First-principles data

* orthorhombic dicadmium stannate, ε_biax = +2.4% in the (100) plane: MACE-MPA-0 (machine-learned potential) (remark: without LO-TO splitting) highest Γ-point phonon frequency 570 cm⁻¹
* WCuAl in Imma, in the TaCuAl lattice: r²SCAN electron-phonon coupling constant λ 0.346, electron mean free path λ (300 K) 6.178 nm
* Bi2InTe2Se2Cl in Cm: GGA-PBEsol CBM effective mass 0.20 m_0
* Cs2SnGeF2Br4 in Pm: HSE (remark: doubtful: two programs disagree under PBEsol) highest phonon frequency at q = 0 for the cell used in the calculation 525.0 cm⁻¹
* Ta2WCN2 in Amm2: GGA-PBEsol mean atomic volume 11 Å^3/atom
* Zr3RuAl3Sn2 in P-62m: OFR2 electronic DOS in a window of about ±0.2 eV centered on the Fermi energy 0.598 states/eV per atom
* rutile titanium(IV) oxide: TM calculated smallest direct gap 1.935 eV; vs experimental value: smallest direct gap 3.2 eV (rutile)
* MnZnTe2 in P-4m2: r²SCAN magnetization M 0.0 Bohr magnetons per atom
* BaPdO3 in P6_3/mmc: OFR2 formation energy from the elements -1.6 eV/atom
* In2B5N6P in R3m, in the Ga2B5N6P lattice: r²SCAN+SOC electronic DOS in a window of about ±0.4 eV centered on the Fermi energy 0.137 states/eV per atom
* MgPt2In in I4/mmm, ε_biax = +1.5% in the (001) plane: HSE electronic DOS in a window of about ±0.2 eV centered on the Fermi energy 0.263 states/eV per atom, mean carrier speed at the Fermi energy 9.929 10⁵ m/s, strain energy per atom 3.326 meV atom⁻¹, mean biaxial stress (tension positive) 2.563 GPa
* CuSiO3 in Pmma: HSE06+D3(BJ) (remark: not the ground state) mean atomic volume 11 Å^3/atom; vs experimental value: CuSiO3 (R-3): volume 15.50 Å³/atom (diffraction)
* La2CuAl3 in P3m1: GGA-PBEsol c-axis resistivity–mean free path product 32.29 10⁻¹⁶ Ω m², Poisson's ratio (Hill) 0.254, vL (polycrystal) 4.564 km s⁻¹, aggregate shear-wave velocity VS 2.622 km s⁻¹, Debye temperature from elastic wave velocities 305.4 K
* HfAuAl in F-43m: WC formation energy from the elements -0.6 eV/atom
* Ca2PAt in R-3m: GGA-PBEsol mean atomic volume 30 Å^3/atom
* V3WAl2C2 in P3m1: PET-OMat-S (machine-learned potential) mean atomic volume 12 Å^3/atom